| Compound | Symmetry | System | measured | Theory | Remark | Result |
|---|---|---|---|---|---|---|
| Bi2Co3Cr3 | P-6m2 | - | - | DFT-PBE | - | density of states within about 0.2 eV of the Fermi energy 1.062 states/eV per atom; spin polarization P close to the Fermi level -23.72 %; largest on-site spin moment 0.894 μ_B |
| NaAgCl2 | P-3m1 | - | - | DFT (r2SCAN) | - | average volume per atom 21.5 Å^3/atom |
| Ge2ZrSnO6 | R3m | - | - | MACE-MPA-0+D3(BJ) (machine-learned potential) | - | enthalpy of formation -2.06 eV atom⁻¹ |
| ordered Mg0.5Zn0.5Sc2O4 | F-43m | +2.4% uniaxial strain parallel to [001] | - | DFT (r2SCAN) | - | electron band mass 0.61 m_0 |
| SnSSe | P2/m | - | - | r2SCAN+D3(BJ) | - | cell length a 6.118 angstrom; b lattice parameter 3.744 angstrom; unit cell dimension c 6.471 angstrom; mass density 5.148 g/cc; avg. NN distance r_NN 2.622 angstrom; β (conventional cell) 90.74 deg |
| Al2NbRu3 | P4/mmm | - | - | BLYP | doubtful: it includes the strain energy of another functional's geometry | enthalpy of formation -0.57 eV atom⁻¹ |
| Ru2NiAl | Fm-3m | at 6 GPa | - | SevenNet-l3i5 (machine-learned potential) | without LO-TO splitting | maximum zone-center phonon frequency (no LO-TO splitting) 303 1/cm |
| trigonal Te | - | (0001) in-plane biaxial strain of +0.75% | unstrained Te (P3121): volume = 34.00 Å³/atom (diffraction) | PBEsol+D3 | - | average volume per atom 31.9 Å^3/atom |
| NiCo3Si8 | C2/m | (001) in-plane biaxial strain of -0.5% | - | DFT-PBE | - | density of states within about 0.4 eV of the Fermi energy 0.264 states/eV per atom; strain energy 0.547 meV atom⁻¹; average of the two in-plane principal stresses (tension taken as positive) -1.360 GPa |
| ZnSnSi2O6 | C2/c | - | - | DFT-PBEsol | - | enthalpy of formation -2.24 eV atom⁻¹ |
| Cu2Co | I4/mmm | under +2.4% shear between [001] and [100] | - | DFT-PBEsol | - | density of states within about 0.2 eV of the Fermi energy 0.824 states/eV per atom; mean Fermi speed 3.532 10⁵ m/s; spin polarization P close to the Fermi level -61.70 %; largest on-site spin moment 1.574 μ_B; strain energy 2.127 meV atom⁻¹; shear component of the stress tensor 2.538 GPa |
| ZnHf | Pm-3m | - | - | DFT-PBEsol | - | incompressibility 128 GPa |
| As | - | two-dimensional crystal | - | PBE+D3 | - | CBM depth below vacuum 3.55 eV |
| InBP2 | R3m | - | - | DFT-PBE | - | density of states within about 0.2 eV of the Fermi energy 0.077 states/eV per atom |
| LiHN2O6 | R32 | - | - | PBE+D3 | - | average volume per atom 9.5 Å^3/atom |
| ordered HgS0.8Se0.2 | I-4m2 | - | - | Stillinger-Weber (force field) | without LO-TO splitting | maximum zone-center phonon frequency (no LO-TO splitting) 347 1/cm |
| CdPb5S6 | C2/m | - | - | WC | doubtful | electron band mass 0.20 m_0 |
| HfWN | Cmmm | - | - | DFT-PBE | - | average volume per atom 13.9 Å^3/atom |
| PtS | P42/mmc | +1% biaxial strain in the (100) plane | PtS (tetragonal, B17, P42/mmc): band gap = 0.64 eV (polycrystal, thermal gap, p-type) | DFT-PBE | - | calculated bandgap energy 0.32 eV |
| ordered BaSc2Zr0.5Ti0.5O6 | Pm | - | - | HSE03 | - | calculated direct band gap 3.893 eV |
| ordered Sn0.25Si0.75C | Amm2 | +3% uniaxial strain parallel to [001] | - | GFN1-xTB (tight binding) | - | average volume per atom 11.8 Å^3/atom |
| CaI2 | Pnnm | - | - | DFT-PBEsol | without LO-TO splitting | maximum zone-center phonon frequency (no LO-TO splitting) 194 1/cm |
| Ti2PbCaO6 | P4/mmm | at 8 gigapascals | - | DFT-PBEsol | - | cell length a 3.830 angstrom; unit cell dimension c 7.668 angstrom; mass density 6.480 g/cc; avg. NN distance r_NN 2.062 angstrom; shortest center-to-vertex distance in the Ti coordination polyhedron 1.881 angstrom; maximum distance from Ti to its first-shell neighbors 1.953 angstrom |
| SnSi2O6 | C2 | (100) in-plane biaxial strain of -2.4% | - | revPBE+D3(BJ) | - | orientationally averaged effective hole mass (harmonic average) 2.519 m_0; strain energy 3.295 meV atom⁻¹; average of the two in-plane principal stresses (tension taken as positive) -1.797 GPa |
| AlB3P4 | P-43m | - | - | DFT-PBE | - | mass density 2.730 g/cc; avg. NN distance r_NN 2.063 angstrom; cell length a 4.813 angstrom; ⟨d⟩ from the Al site to its 4 NNs 2.238 angstrom |
| cubic SrHfO3 | Pm-3m | at 2 GPa | SrHfO3 (cubic perovskite, Pm-3m) at ambient pressure: band gap = 6.1 eV | HSE06@PBE | - | calculated bandgap energy 5.54 eV |
| Ga3InO6 | Cm | - | - | DFT-PBEsol | - | enthalpy of formation -1.87 eV atom⁻¹ |
| Ru6MoSi6 | P6/mmm | on the lattice of Ni6MoSi6 | - | DFT-PBE | - | avg. NN distance r_NN 2.362 angstrom; ⟨d⟩ from the Ru site to its 10 NNs 2.424 angstrom |
| SnNiO3 | R-3 | - | - | DFT (r2SCAN) | - | mass density 6.727 g/cc; avg. NN distance r_NN 2.040 angstrom; cell length a 5.259 angstrom; unit cell dimension c 13.94 angstrom; ⟨d⟩ from the Ni site to its 6 NNs 2.095 angstrom |
| half-Heusler HfNiSn | F-43m | -1.5% uniaxial strain along [111] | - | DFT (LDA) | - | strain energy 2.763 meV atom⁻¹; uniaxial stress (+ tensile, − compressive) -3.167 GPa |
| Al2Se3 | R-3c | - | - | DFT-PBEsol | - | orientationally averaged effective hole mass (harmonic average) 0.498 m_0 |
| ordered Si2.5Ge0.5N4 | Pm | +1.2% uniaxial strain parallel to [010] | - | HSE06@PBE | - | calculated direct band gap 5.659 eV |